CuC6N2H16Br4 (P-1): calculated and measured properties

Volume. Calculations give 11.38 Å³/atom with r2SCAN+rVV10. Experiment gives 11.95 Å³/atom (293 K, diffraction).